MACE-MPA-0 (machine-learned potential) predicts that hexagonal As$_{2}$MoV [P$\bar{6}$m2] has a formation enthalpy of -0.2 eV per atom.
PBE+U gives tetragonal Cs$_{2}$F$_{6}$MnRb [I4/mmm] a lattice parameter along the a axis of 6.540 Å and a c-axis length of 9.697 Å.
MACE-MPA-0 (machine-learned potential) gives monoclinic Bi$_{2}$Cs$_{3}$ [C2/c] (ε_[100] = -1%, uniaxial) a volume per atom of 53 Å3/atom. In the lab, unstrained Bi2Cs3 (C2/c) shows a volume of 50.91 Å³/atom (293 K, diffraction).
PET-OMAD-S (machine-learned potential) predicts that monoclinic HfO$_{8}$Ti$_{2}$Zr [Cm] (ε_[010] = -1%, uniaxial) has a volume per atom of 13 Å3/atom.
RPBE+D3 gives rock-salt RbF [Fm-3m] (-3% biaxial strain in the (110) plane, other dimensions held) a wavenumber of the lowest-lying optical phonon at the Brillouin zone centre (negative if imaginary) of 146.9 1/cm.
DFT-PBE predicts that orthorhombic S$_{3}$Sr$_{2}$Zn [Pnma] (under biaxial strain of -1.2% in the (001) plane) has a volume per atom of 24 Å3/atom.
PBE+D3 predicts that rhombohedral Au$_{4}$Si$_{3}$ [R$\bar{3}$m] (remark: doubtful: it relaxed to a cell whose proportions differ from the given one's by over 8%) has a formation enthalpy of 0.1 eV per atom.
DFT-PBE predicts that rhombohedral BiGa$_{2}$O$_{6}$Y [R3] has a lattice parameter along the a axis of 5.523 Å, a c-axis length of 13.81 Å, a density ρ of 7.284 g/cm3 and a mean nearest-neighbour distance of 2.044 Å.
DFT-PBE predicts that KNaPt4Se3S3 [Cm, no. 8] ((001)-plane biaxial strain: +0.8%) has a d$_{max}$ from Na to its first coordination shell of 3.149 Å and a strain perpendicular to the (001) plane of -0.834 %.
PBE+D3(BJ) predicts that Sb2Se3 [Pnma] (+1% uniaxial strain along [010]) (remark: doubtful) has an average electron effective mass of 0.16 m_e. Experiment gives unstrained Sb2Se3 (Pnma) an electron mass of 2.2 m_e.
HSE06@PBE predicts that rhombohedral CdCl$_{2}$ [R$\bar{3}$m] (+4.5% shear deformation between [1$\bar{1}$00] and [0001]) has a calculated lowest direct bandgap of 4.962 eV. Experimentally, unstrained CdCl2 (R-3m) has a band gap of 6.4 eV (single crystal, near-normal-incidence reflectance).
PBE+D3(BJ) gives SnSiS4 [P-4m2] a Voigt–Reuss–Hill shear modulus of 16.68 GPa, a Young's modulus (Voigt–Reuss–Hill average) of 42.31 GPa, a c$_{11}$ of 132.4 GPa, a c$_{12}$ of -2.67 GPa and a c$_{13}$ of 12.60 GPa.
PBE+D3(BJ) gives trigonal S$_{3}$Se$_{3}$Sn$_{2}$V [P3m1] a formation enthalpy of -0.5 eV per atom.
DFT-PBE predicts that tetragonal HfSe$_{4}$Sn [P$\bar{4}$m2] (P = 2 GPa) has a calculated energy band gap of 0.0 eV.
DFT-PBE predicts that Hg5SSe4 [R3m] (-1% uniaxial strain along [0001]) has a volume per atom of 30 Å3/atom.
DFT-r2SCAN gives rhombohedral C$_{2}$SiTi [R3m] a wavenumber of the lowest-lying optical phonon at the Brillouin zone centre (negative if imaginary) of 178.4 1/cm.